Simulation summary

PET-OMat-S (machine-learned potential) run on Ni2In3 (C2/m), at 0.5 GPa finished: cell volume per atom = 18.3 Å³ per atom [measured: Ni2In3 (P-3m1) at ambient pressure: volume = 17.65 Å³/atom (diffraction)]
PBE run on ZrMoN2 (R-3m) finished: ΔH_f = -0.94 eV/atom
PET-OMat-S (machine-learned potential) run on B2 CoFe, -3.6% biaxial strain in the (001) plane, other dimensions held finished: E(ε) − E(0) = 25.65 meV/atom, half-trace of the in-plane stress tensor (compression negative) = -7.676 GPa
PET-OMat-S (machine-learned potential) run on NbAl5 (R-3c) finished: cell volume per atom = 16.4 Å³ per atom